DFT results

LAK run on half-Heusler MgCuSb finished: volume = 20.4 Å³/atom [experimental value: volume = 19.55 Å³/atom (diffraction)]
PET-MAD-S 1.6 (machine-learned potential) run on titanium tungsten germanide TiW2Ge2 (P4/mbm, #127) finished: lowest optical phonon at the zone centre (negative if imaginary) = -33.85 cm⁻¹
optB88-vdW run on PtCuPTe2 (Cmc21, #36) finished: volume = 22.8 Å³/atom
PBEsol+D3(BJ) run on Cd5ZnS3Se3 (P3m1, #156) finished: hole mass (harmonic mean over directions) = 0.217 m_e
r2SCAN+D3(BJ) run on Sn2VSe5S (Cm, #8) finished: formation energy = -0.54 eV/atom
evGW0@r2SCAN run on Na2Se5 (C2/m), +2.25% shear strain between [001] and [010] finished: onset of strong absorption (10 per μm) = 2.134 eV, reflectance at 589 nm = 35.33 %, refractive index at 589 nm = 3.879, extinction coefficient at 589 nm = 0.430, refractive index at 193 nm = 1.467, extinction coefficient at 193 nm = 1.480
r2SCAN+SOC run on hafnium molybdenum nitride Hf3Mo4N7 (C2/m, #12) finished: density of states within about 0.4 eV of the Fermi level = 0.414 states/eV per atom
DFT (PBEsol) run on Ti-Al compound Ti5Al (P-62m, #189) finished: formation energy = -0.16 eV/atom
PET-OMAD-S (machine-learned potential) run on Bi2GeO5 (Cmc21, #36), ε_biax = -1% in the (100) plane finished: volume = 14.2 Å³/atom [experimental value: unstrained Bi2GeO5 (Cmc21): volume = 14.46 Å³/atom (diffraction)]
DFT (r2SCAN) run on Ru-Cu compound Ru2Cu7 (Immm, #71) finished: bulk modulus = 189 GPa
vdW-DF3-opt2 run on sulphur dioxide (P42/mnm, #136) finished: density of states within about 0.2 eV of the Fermi level = 0.102 states/eV per atom, energy relative to the Aea2 structure = 973.8 meV/atom
DFT (PBEsol) run on barium tin fluoride Ba3SnF2 (Cmcm, #63), pressure: 1 GPa finished: calculated smallest direct gap = 0.914 eV